First-principles data

We ran HSE06 on an Al atom occupying a Sn lattice site (next to 3 Se and 3 Te) in monoclinic Sn<sub>2</sub>Pb<sub>5</sub>Se<sub>2</sub>Te<sub>5</sub> (No. 8) (1 in 6) and found that its theoretical largest gap near E<sub>F</sub> is 0.759 eV and its theoretical highest occupied to lowest unoccupied eigenvalue gap is 0.000 eV.
When S substituting for Cl in Rb2PdF2Cl2 (Cmmm) (1 in 8) is calculated with RS-DDH, the theoretical largest gap near E<sub>F</sub> is 3.792 eV, the theoretical highest occupied to lowest unoccupied eigenvalue gap is 3.792 eV, the net μ<sub>spin</sub> per cell is 1 μB and the largest local spin magnetic moment μ<sub>spin</sub> is 0.525 μB.
When neutral As on the Sb site (next to 3 Al and 1 Ga) in trigonal Al<sub>3</sub>Ga<sub>3</sub>As<sub>4</sub>Sb<sub>2</sub> (No. 156) (48-atom cell) is calculated with HSE12, the theoretical largest gap near E<sub>F</sub> is 0.821 eV and the theoretical highest occupied to lowest unoccupied eigenvalue gap is 0.821 eV.
When undoped Bi4Ge3O12 (eulytite, I-43d) is measured, the band gap is 4.1 eV (298 K, approximate value). When Ta substituting for Bi in Bi4Ge3O12 (I-43d) (1 in 8) is calculated with HSE06, the theoretical largest gap near E<sub>F</sub> is 2.648 eV, the theoretical highest occupied to lowest unoccupied eigenvalue gap is 0.026 eV, the net μ<sub>spin</sub> per cell is 2 μB and the largest local spin magnetic moment μ<sub>spin</sub> is 0.108 μB.
When a neutral native Se interstitial in monoclinic ZnBeSe<sub>2</sub> (No. 8) (32-atom cell) is calculated with HSE12, the theoretical largest gap near E<sub>F</sub> is 3.349 eV and the theoretical highest occupied to lowest unoccupied eigenvalue gap is 3.349 eV.
Experiment gives undoped CdSiAs2 (chalcopyrite, I-42d) a band gap of 1.6 eV (298 K). When Mo substituting for Cd in chalcopyrite CdSiAs2 (I-42d) (1 in 8) is calculated with PBE0 (remark: doubtful), the theoretical largest gap near E<sub>F</sub> is 1.689 eV.
When an Al atom occupying a vanadium lattice site in orthorhombic VTaO<sub>5</sub> (No. 62) (1 in 4) is calculated with r2SCAN, the theoretical largest gap near E<sub>F</sub> is 2.404 eV and the theoretical highest occupied to lowest unoccupied eigenvalue gap is 0.000 eV.
When a Ge atom occupying a P lattice site (next to 1 P) in orthorhombic Ba<sub>5</sub>P<sub>4</sub> (No. 64) (1 in 16) is calculated with r2SCAN, the theoretical largest gap near E<sub>F</sub> is 0.608 eV and the theoretical highest occupied to lowest unoccupied eigenvalue gap is 0.360 eV.
When a neutral vacant O site (next to 1 Mg and 3 Sn) in monoclinic Sn<sub>4</sub>CdMgO<sub>6</sub> (No. 8) (36-atom cell) is calculated with HSE06+D3(BJ), the theoretical largest gap near E<sub>F</sub> is 1.226 eV and the theoretical highest occupied to lowest unoccupied eigenvalue gap is 1.226 eV.
We ran HSE06 on a neutral Li interstitial in orthorhombic B<sub>5</sub>N<sub>4</sub>P (No. 44) (70-atom cell) and found that its theoretical largest gap near E<sub>F</sub> is 1.172 eV and its theoretical highest occupied to lowest unoccupied eigenvalue gap is 0.000 eV.
Measurements on undoped AlAgSe2 (chalcopyrite, I-42d) find a band gap of 2.55 eV. When neutral Se on the Al site in rhombohedral AlAgSe<sub>2</sub> (No. 166) (28-atom cell) is calculated with HSE06, the theoretical largest gap near E<sub>F</sub> is 1.290 eV and the theoretical highest occupied to lowest unoccupied eigenvalue gap is 0.000 eV.
We ran GW (G0W0@r2SCAN) on orthorhombic CN (No. 58) and found that its theoretical largest gap near E<sub>F</sub> is 5.678 eV and its theoretical highest occupied to lowest unoccupied eigenvalue gap is 5.678 eV.
We ran DD-r2SCANH on neutral In on the Al site (site 2 of 2) in tetragonal ordered In<sub>0.4</sub>Al<sub>0.6</sub>P (No. 119) (30-atom cell) and found that its theoretical largest gap near E<sub>F</sub> is 2.323 eV and its theoretical highest occupied to lowest unoccupied eigenvalue gap is 2.323 eV.
When a Mo atom occupying a W lattice site in trigonal W<sub>2</sub>HfO<sub>8</sub> (No. 164) (1 in 6) is calculated with PBEsol+U, the theoretical largest gap near E<sub>F</sub> is 3.640 eV and the theoretical highest occupied to lowest unoccupied eigenvalue gap is 3.640 eV.
Experiment gives undoped BN (cubic, F-43m) a band gap of 6.4 eV. We ran r2SCAN0 on Hg substituting for B in BN (F-43m) (1 in 27) and found that its theoretical largest gap near E<sub>F</sub> is 4.165 eV, its theoretical highest occupied to lowest unoccupied eigenvalue gap is 0.000 eV, its net μ<sub>spin</sub> per cell is 1 μB and its largest local spin magnetic moment μ<sub>spin</sub> is 0.149 μB.
When Ge7Si3 (Cm) is calculated with HSE06, the theoretical largest gap near E<sub>F</sub> is 1.002 eV and the theoretical highest occupied to lowest unoccupied eigenvalue gap is 1.002 eV.
When Ag2SeO3 (P21/c) is measured, the band gap is 3.72 eV (powder, diffuse reflectance). We ran HSE06 on monoclinic Ag<sub>2</sub>SeO<sub>3</sub> (No. 14) and found that its theoretical largest gap near E<sub>F</sub> is 3.431 eV and its theoretical highest occupied to lowest unoccupied eigenvalue gap is 3.431 eV.
When a Br atom occupying a S lattice site in monoclinic CdCu<sub>2</sub>SiS<sub>2</sub>Se<sub>2</sub> (No. 5) (1 in 8) is calculated with r2SCAN, the theoretical largest gap near E<sub>F</sub> is 0.854 eV and the theoretical highest occupied to lowest unoccupied eigenvalue gap is 0.000 eV.
We ran PBEsol on a neutral P-on-Ga antisite (site 2 of 4) in Ga4Al4P5As3 (Pmm2) (32-atom cell) (remark: doubtful) and found that its theoretical largest gap near E<sub>F</sub> is 0.351 eV.
When a neutral vacant O site (next to 2 Sb and 1 Sc) in monoclinic ScSbO<sub>4</sub> (No. 14) (24-atom cell) is calculated with HSE06, the theoretical largest gap near E<sub>F</sub> is 2.598 eV and the theoretical highest occupied to lowest unoccupied eigenvalue gap is 2.598 eV.
When Ca4BiTe2I (I4/mmm) is calculated with DSH, the theoretical largest gap near E<sub>F</sub> is 1.875 eV and the theoretical highest occupied to lowest unoccupied eigenvalue gap is 1.875 eV.
We ran r2SCAN0 on tetragonal PdTl<sub>2</sub>Br<sub>4</sub> (No. 123) (remark: doubtful) and found that its theoretical largest gap near E<sub>F</sub> is 2.642 eV.
We ran LDA on I substituting for Se in Cd4SSe2Te (I-42m) (1 in 8) and found that its theoretical largest gap near E<sub>F</sub> is 0.360 eV and its theoretical highest occupied to lowest unoccupied eigenvalue gap is 0.000 eV.
When CsAuNH3 (C2/c) is calculated with r2SCAN50, the theoretical largest gap near E<sub>F</sub> is 2.448 eV and the theoretical highest occupied to lowest unoccupied eigenvalue gap is 2.448 eV.